How well do first-principles methods describe Rb2Mo2O7 (Ama2)?

Volume
- calculated, DFT-r2SCAN: 17.91 Å³/atom
- calculated, r²SCAN+rVV10: 17.32 Å³/atom
- expt.: 17.76 Å³/atom (293 K, diffraction)